Calculated properties

We ran PBE on alpha-germanium(II) telluride (uniaxial strain ε = +2.4% along [0001]) and found that its V/N is 29.4 Å^3/atom. Experiment gives unstrained GeTe (Fm-3m) a volume of 27.16 Å³/atom (diffraction).